formula	space group	theory	bulk modulus K [GPa]	experiment
KAl2GeAs	P63mc	r2SCAN+rVV10	45	-
MgInAlS4	Imma	r2SCAN+rVV10	81	-
KMg4(PO4)3	Pnnm	r2SCAN	85	-
CrNbO4	I41md	r2SCAN+U	223	CrNbO4 (alloy, P42/mnm): bulk modulus 180 GPa
Ca4GeTe5	R-3m	r2SCAN+rVV10	44	-
SnGe2O6	Pbcn	r2SCAN	237	-
NiAl3	Pnma	r2SCAN	126	-
filled skutterudite EuFe4P12	-	r2SCAN	157	-
Li2ZnGeSe4	I-4	PBEsol	38	-
Tl4Si2Te5Se	C2	r2SCAN+rVV10	15	-
hauerite (MnS2)	-	r2SCAN	66	bulk modulus 76 GPa (hauerite, powder, isothermal, static compression)
ZnGa2SiSb4	I-4	r2SCAN+rVV10	58	-